Simulation summary

Mo3Al (space group Cmcm, orthorhombic) | r2SCAN meta-GGA | calculated bandgap energy 0.0 eV; vs experiment: Mo3Al (Pm-3n): band gap = 0 eV (a metal, no gap)
Sn3Ge2C (space group I-4m2, tetragonal), uniaxial strain ∥ [001]: +2% | OFR2 | calculated bandgap energy 0.0 eV
Ag2InGaSe2Te2 (space group C2, monoclinic), (001) biaxial strain, ε = +2% | TASK | calculated bandgap energy 1.1 eV
CoNi5 (space group P4/mmm), -1.6% uniaxial strain along [110] | r2SCAN meta-GGA | calculated bandgap energy 0.0 eV
Cu8SF6 (space group R-3) | AK13 | calculated bandgap energy 0.3 eV
YNi2In (space group R-3m, rhombohedral) | BLYP | calculated bandgap energy 0.0 eV
Na2CuAg3Cl6 (space group C2, monoclinic), (100) biaxial strain, ε = -1.2% | HSE06 hybrid DFT | calculated bandgap energy 2.7 eV
Mg5S4Te (space group I-4m2, tetragonal), (001) biaxial strain, ε = +0.75% | HSE06 hybrid DFT | calculated bandgap energy 2.6 eV